Simulation summary

Measurements on ZrN (Fm-3m) find a work function of 3.9 eV.
Task: estimate the DFT (PBEsol) result for the rocksalt zirconium mononitride(001) surface [Fm-3m] (13.7 Å thick layer).
Answer: work function 2.35 eV

Q: What does DFT (PBEsol) give for the Sb_Te defect in ordered MgSe0.5Te0.5 [Pmn21] (1 out of 8)?
A: The calculated max. energy gap near EF is 1.094 eV and the calculated energy gap between occupied and unoccupied states is 0.088 eV.

Q: What does DFT (PBEsol) give for the WC-type niobium mononitride(11-20) surface (10.3 Å thick layer)?
A: The D(E) averaged from about 0.2 eV below to about 0.2 eV above EF is 0.468 states/eV per atom.

Experimentally, bulk SiO2 (phase not stated) has a band gap of 9.0 eV (indirect).
Q: What does GLLB-SC give for the (110) surface of silicon dioxide (SiO2) [C2221] (4.4 Å thick layer)?
A: The calculated Eg is 10.14 eV.

Q: What does DFT (PBEsol) give for HgZnSnSe3S [P1]?
A: The ρ is 5.957 g cm⁻³, the average nearest-neighbor distance is 2.429 Å, the a is 5.739 Å, the cell parameter along the b axis is 5.766 Å, the c-axis lattice parameter is 6.824 Å and the mean separation ⟨d⟩ between sulfur and its 3 closest neighbors is 2.442 Å.

Task: estimate the r2SCAN meta-GGA result for the D023 zirconium trialuminide(100) surface (4.0 Å thick layer).
Answer: D(E) averaged from about 0.2 eV below to about 0.2 eV above EF 0.582 states/eV per atom

Task: estimate the DFT (PBE) result for the Zr_Ti defect in Co1 Ga5 Ti1 [P4/mmm] (1 out of 4).
Answer: D(E) averaged from about 0.4 eV below to about 0.4 eV above EF 0.429 states/eV per atom

Task: estimate the r2SCAN+SOC result for the S_N defect in rocksalt thorium nitride (1 out of 16) (remark: doubtful: it includes the strain energy of another functional's geometry).
Answer: substitutional energy 0.13 eV

Q: What does PBE+D3(BJ) give for the Te_I defect in lutetium oxide iodide (LuOI) [P4/nmm] (1 out of 8)?
A: The a is 3.832 Å, the c-axis lattice parameter is 9.125 Å, the average of the 17 shortest interatomic distances from the doping site is 3.755 Å and the relative variation of the volume per atom is -0.650 %.

Q: What does HSE06 hybrid DFT give for the In_Al (q = 0) defect (site 2 of 2) in Al2 As7 Ga3 In2 [P1] (supercell size: 28 atoms)?
A: The calculated max. energy gap near EF is 1.301 eV and the calculated energy gap between occupied and unoccupied states is 1.301 eV.

Task: estimate the r2SCAN meta-GGA result for Al1 In1 N3 Y1 [Cm].
Answer: cell volume per atom 14.3 Å³/atom

Q: What does DFT (PBE) give for the (11-20) surface of ScAlSb2 [R3m] (8.9 Å film) (remark: doubtful: the cells may differ in a second way, such as a distortion that only some of them made, so their differences needn't come from the stated change)?
A: The CBM depth below vacuum is 4.66 eV.

Q: What does PBE+D3(BJ) give for the P_S defect in ordered HfS0.5Se1.5 [P3m1] (1 out of 4) (remark: doubtful)?
A: The total magnetic moment per cell is 0.217 Bohr magnetons and the largest atomic spin magnetic moment is 0.017 Bohr magnetons.

Task: estimate the r2SCAN meta-GGA result for the Co1 Ga2 Ru1(110) surface [P4/mmm] (8.2 Å thick layer).
Answer: DOS at the Fermi level 0.796 states/eV per atom

Task: estimate the optB88-vdW result for the ordered PtGe0.5Si0.5(100) surface [Pmn21] (5.5 Å thick layer) (remark: doubtful: it includes the strain energy of another functional's geometry).
Answer: surface formation energy 1.39 J m⁻²

Experiment gives InP (F-43m) a band gap of 1.3 eV (sphalerite).
Q: What does r2SCANh give for zincblende indium(III) phosphide [F-43m]?
A: The calculated Eg is 1.35 eV.

Q: What does SevenNet-0 (machine-learned potential) give for Hf2Ti2NbC2N3 [Imm2]?
A: The speed of sound (shear waves, polycrystal) is 3.763 km/s and the Debye characteristic temperature from elastic data is 561.7 K.

Q: What does DFT-LDA give for the Vac_N (q = 0) defect (next to 3 Ta and 3 W) in Mo1 N3 Ta1 W1 [P3m1] (relative to the pure elements, supercell of 24 atoms) (remark: doubtful: it includes the strain energy of another functional's geometry)?
A: The defect formation energy is 3.46 eV.

Task: estimate the DFT (PBEsol) result for the Cd1 Hg1 Te3 Zn1(11-20) surface [P3m1] (4.5 Å thick layer).
Answer: surface formation energy 0.20 J m⁻²

Task: estimate the DFT (PBEsol) result for the beta-NaFeO2-type magnesium silicon nitride(100) surface (5.3 Å thick layer).
Answer: CBM depth below vacuum 2.50 eV

Task: estimate the r2SCAN meta-GGA result for the Cl_S defect (site 3 of 5) in ordered CdS0.625Se0.375 [P3m1] (1 out of 15).
Answer: substitutional energy 0.57 eV

Task: estimate the DFT (PBE) result for a neutral Ga-on-Cu antisite in chalcopyrite CuGaSe2 [I-42d] (32-atom cell, from the pure elements) (remark: doubtful: it includes the strain energy of another functional's geometry).
Answer: defect formation energy 1.90 eV

As measured, Si3N4 (P63/m) has a volume of 10.40 Å³/atom (295 K, diffraction).
Q: What does PET-OMat-S (machine-learned potential) give for β-Si3N4 [P63/m]?
A: The cell volume per atom is 10.6 Å³/atom.

Task: estimate the r2SCAN+rVV10 result for the In_Sn defect in inverse spinel magnesium orthostannate [Imma] (1 out of 4) (remark: doubtful: it includes the strain energy of another functional's geometry).
Answer: substitutional energy 2.61 eV